Calculated properties

In experiments on GeSe2 (P21/c), the band gap is 2.74 eV (at an unstated temperature). According to LDA, germanium diselenide in #43 has a calculated bandgap energy of 1.41 eV.
At the HSE06 level, MnAlSn in #129 (spin-parallel state) shows a calculated bandgap energy of 0.00 eV.
According to r2SCAN, CdPbHg4Zn2Te8 in #8 has a calculated bandgap energy of 0.32 eV.
At the WC level, Mg2Zr2AgPdIn2 in P-4m2 shows a calculated bandgap energy of 0.00 eV.
According to r2SCAN+rVV10, TeAsBr in #12 has a calculated bandgap energy of 0.45 eV.
At the B3LYP level, MgHg2Be2S5 in #119 (with the lattice vectors of MgHg2Be2Se5) shows a calculated bandgap energy of 2.27 eV.
According to HSE06, TaCo5Zn4 in #123 (remark: doubtful: the cell isn't fully relaxed) has a calculated bandgap energy of 0.00 eV.
According to HSE06, Pd6CoSi7 in #123 has a calculated bandgap energy of 0.00 eV.